1. BiTeSe (C2/m): DFT-PBEsol lowest zone-center optical phonon frequency (negative if imaginary) 39.64 1/cm
2. stibnite Sb2S3 (Pnma), +2% uniaxial strain along [001], other dimensions held: r2SCAN+D3(BJ) lowest zone-center optical phonon frequency (negative if imaginary) 22.69 1/cm
3. PdNiSn4 (P4/mmm), at 2 GPa: HSEsol lowest zone-center optical phonon frequency (negative if imaginary) 80.72 1/cm
4. NaLi₂MoF₆ (R3̄): LC-ωPBE lowest zone-center optical phonon frequency (negative if imaginary) 111.0 1/cm
5. MgGeP₂ (I4̄2d), +0.8% uniaxial strain along [001]: DFT-r2SCAN lowest zone-center optical phonon frequency (negative if imaginary) 114.6 1/cm, orientationally averaged electronic relative permittivity ε_r,∞ 8.396, long-wavelength refractive index n_∞ averaged over polarisation directions 2.897
6. RhPt₂Zn (Cmmm), -4.5% biaxial strain in the (001) plane: DFT-r2SCAN lowest zone-center optical phonon frequency (negative if imaginary) 74.57 1/cm
7. HgZn3Se4 (P-43m), on the lattice of HgZn3S4: PET-OMAD-S (machine-learned potential) lowest zone-center optical phonon frequency (negative if imaginary) -26.08 1/cm
8. GaAs (I4mm): GAM lowest zone-center optical phonon frequency (negative if imaginary) 114.6 1/cm
9. Ca3AuN (Pm-3m), +2.4% uniaxial strain along [001]: DFT-HSE06 lowest zone-center optical phonon frequency (negative if imaginary) 64.42 1/cm
10. YIn2S3 (P-3m1): PET-OMat-S (machine-learned potential) lowest zone-center optical phonon frequency (negative if imaginary) -125.8 1/cm
11. InTaSe₄ (P2/c), +2% uniaxial strain along [100], other dimensions held: DFT-PBEsol lowest zone-center optical phonon frequency (negative if imaginary) -28.94 1/cm
12. 2H-WSe₂, +1.5% biaxial strain in the (0001) plane: rVV10 lowest zone-center optical phonon frequency (negative if imaginary) 20.80 1/cm, κ_l,avg (300 K) 28.44 W m-1 K-1, κ_ph(300 K) perpendicular to the c axis 41.30 W m-1 K-1, lattice thermal conductivity κ_L along c at 300 K 2.722 W m-1 K-1, average lattice thermal conductivity of the isotopically pure crystal at 300 K 30.20 W m-1 K-1 [experimental value: unstrained WSe2 (P63/mmc): thermal conductivity = 40 W/(m K) (in the basal plane, 295 K, time-domain thermoreflectance), thermal conductivity = 2.45 W/(m K) (along c, 295 K, time-domain thermoreflectance)]